DFT results

Q: What does hybrid DFT (HSE06) give for NaPbRhH<sub>6</sub> (space group No. 216)?
A: The calculated direct band gap is 2.856 eV.

Q: What does DFT (LDA) give for wurtzite MnTe (space group P63mc) (+2% biaxial strain in the (10-10) plane) (remark: not the ground state)?
A: The net magnetic moment μ is 2.4 μB per atom.

Task: estimate the TPSS result for B<sub>5</sub>N<sub>4</sub>Sb (space group No. 44).
Answer: electronic density of states near the Fermi level (within about 0.2 eV) 0.165 states/eV per atom

Q: What does DFT (r2SCAN) give for ZrTiPd<sub>2</sub>Cu<sub>2</sub>Al<sub>2</sub> (space group No. 115)?
A: The electronic density of states near the Fermi level (within about 0.2 eV) is 0.436 states/eV per atom.

As measured, unstrained MgF2 (P42/mnm) has a band gap of 12.4 eV (reflectance).
Task: estimate the HSE06@PBE result for sellaite (MgF<sub>2</sub>) (-1% isotropic strain within the (001) plane).
Answer: calculated direct band gap 9.524 eV

Task: estimate the DFT (PBEsol) result for CsNaGeF<sub>6</sub> (space group No. 149) (remark: doubtful).
Answer: hole effective mass (harmonic mean over directions) 3.806 m_e

Task: estimate the DFT (r2SCAN) result for Ba<sub>2</sub>IrZnS<sub>6</sub> (space group No. 225).
Answer: electronic density of states near the Fermi level (within about 0.2 eV) 1.257 states/eV per atom, VRH shear modulus G 16.58 GPa, Hill-averaged Young's modulus 46.18 GPa, elastic modulus C<sub>11</sub> 93.85 GPa, elastic modulus C<sub>12</sub> 60.45 GPa and elastic modulus C<sub>44</sub> 16.50 GPa

Q: What does hybrid DFT (HSE06) give for ordered MnSn<sub>0.5</sub>Ge<sub>0.5</sub> (space group No. 107) (+2% isotropic strain within the (001) plane)?
A: The cell volume per atom is 15 Å3/atom.

Q: What does DFT (PBEsol) give for WCoRu<sub>3</sub> (space group No. 8) (uniaxial strain ∥ [001]: -0.5%)?
A: The cell volume per atom is 13 Å3/atom.

Q: What does TPSS give for Pb4SSeTe2 (space group #25) (remark: doubtful: it includes the strain energy of another functional's geometry)?
A: The energy per atom referenced to the Pmmm atomic arrangement is -33.97 meV atom⁻¹.

Task: estimate the DFT (PBEsol) result for HfCrRuAl (space group No. 216) (ferromagnetic alignment).
Answer: lattice constant a 6.226 Å, mass density 9.867 g/cc and average nearest-neighbor distance ⟨d<sub>NN</sub>⟩ 2.696 Å

Q: What does MACE-MPA-0 (machine-learned potential) give for ordered GeSe<sub>0.6</sub>Te<sub>0.4</sub> (space group No. 12) (pressurized to 1.5 GPa)?
A: The cell volume per atom is 24 Å3/atom.

Task: estimate the rev-vdW-DF2 result for BiHBrI (space group No. 156).
Answer: cell volume per atom 26 Å3/atom

Q: What does DFT (r2SCAN) give for LaPdSb (space group No. 194)?
A: The mass density is 7.942 g/cc, the average nearest-neighbor distance ⟨d<sub>NN</sub>⟩ is 2.890 Å, the lattice constant a is 4.616 Å, the lattice constant c is 16.64 Å and the mean bond length between the Pd site and its 7 nearest neighbours is 3.058 Å.

Task: estimate the DFT (PBEsol) result for SrMgAg5 (space group I-4m2) (-0.5% biaxial strain in the (001) plane).
Answer: electronic density of states near the Fermi level (within about 0.2 eV) 0.398 states/eV per atom, strain energy 0.425 meV atom⁻¹ and average in-plane stress (σ<sub>xx</sub> + σ<sub>yy</sub>)/2 (tensile > 0) -0.691 GPa

Task: estimate the MACE-MPA-0 (machine-learned potential) result for PbV2O6 (space group P-31m) (remark: without LO-TO splitting).
Answer: highest-frequency Γ mode without LO–TO splitting 709 cm⁻¹

Q: What does DFT (r2SCAN) give for CoAu<sub>2</sub>NiIn (space group No. 156) (at the lattice parameters of CoAu<sub>2</sub>AgIn)?
A: The electronic density of states near the Fermi level (within about 0.2 eV) is 0.611 states/eV per atom, the spin polarization ratio near the Fermi energy is -31.25 % and the maximum site-projected spin moment is 1.957 Bohr magnetons.

Q: What does DFT (PBEsol) give for Mo<sub>4</sub>Se<sub>3</sub> (space group No. 166)?
A: The cell volume per atom is 17 Å3/atom.

Q: What does hybrid DFT (HSE06) give for VCo<sub>3</sub>Se<sub>6</sub> (space group No. 148)?
A: The net magnetic moment μ is 0.2 μB per atom.

Q: What does MS2 give for Pb<sub>3</sub>SnTe<sub>4</sub> (space group No. 12) (+1% isotropic strain within the (001) plane)?
A: The electron effective mass m* is 0.13 m_e.

Q: What does DFT (PBEsol) give for MgSn<sub>4</sub>S<sub>2</sub>Te<sub>3</sub> (space group No. 139)?
A: The cell volume per atom is 27 Å3/atom.

Task: estimate the B3LYP result for Hg<sub>3</sub>Zn<sub>3</sub>Se<sub>4</sub>Te<sub>2</sub> (space group No. 156) (remark: doubtful: the k-mesh, or the interpolation on it, may be too coarse).
Answer: calculated electronic band gap 0.4 eV

Measurements on unstrained V3B2 (P4/mbm) find a volume of 10.02 Å³/atom (diffraction).
Task: estimate the vdW-DF3-opt2 result for V<sub>3</sub>B<sub>2</sub> (space group No. 127) (-0.8% isotropic strain within the (001) plane).
Answer: cell volume per atom 10 Å3/atom

Task: estimate the DFT (PBEsol) result for Cs4AuH3 (space group Pmmm).
Answer: cell volume per atom 35 Å3/atom

Task: estimate the B3LYP result for Cs<sub>2</sub>La<sub>2</sub>TeSe<sub>3</sub> (space group No. 156).
Answer: calculated electronic band gap 2.9 eV

Task: estimate the SOGGA result for Ta<sub>2</sub>WMoSe<sub>8</sub> (space group No. 187) (remark: doubtful: it includes the strain energy of another functional's geometry).
Answer: E<sub>form</sub> -0.7 eV atom⁻¹

Q: What does PET-OMAD-S (machine-learned potential) give for InCdSb (space group No. 160) (remark: without LO-TO splitting)?
A: The highest-frequency Γ mode without LO–TO splitting is 129 cm⁻¹.

Task: estimate the hybrid DFT (HSE06) result for WNi<sub>8</sub> (space group No. 139) (uniaxially strained by +2.4% along [100], zero transverse strain).
Answer: electronic density of states near the Fermi level (within about 0.2 eV) 0.587 states/eV per atom, strain energy 7.024 meV atom⁻¹ and tension-positive uniaxial stress 8.126 GPa

When CoO (Fm-3m) is measured, the volume is 9.68 Å³/atom (diffraction).
Task: estimate the DFT (r2SCAN) result for CoO (space group No. 131).
Answer: cell volume per atom 9 Å3/atom

Q: What does DFT (r2SCAN) give for NbMoSi<sub>2</sub>C<sub>4</sub> (space group No. 156) (ordered P3m1 structure with 40% unlike-atom pairs)?
A: The cell volume per atom is 12 Å3/atom.

Task: estimate the hybrid DFT (HSE06) result for BaAg<sub>2</sub>GeSe<sub>2</sub>Te<sub>2</sub> (space group No. 42).
Answer: mass density 5.794 g/cc, average nearest-neighbor distance ⟨d<sub>NN</sub>⟩ 2.660 Å, lattice constant a 10.25 Å, length of lattice vector b 10.76 Å, lattice constant c 8.720 Å and mean bond length between the Ge site and its 4 nearest neighbours 2.466 Å

Task: estimate the r2SCAN+rVV10 result for LiFeI4 (space group P2/m) (spins alternating (100) planes) (remark: doubtful: a label or description may not fit the structure that was computed).
Answer: net magnetic moment μ 0.0 μB per atom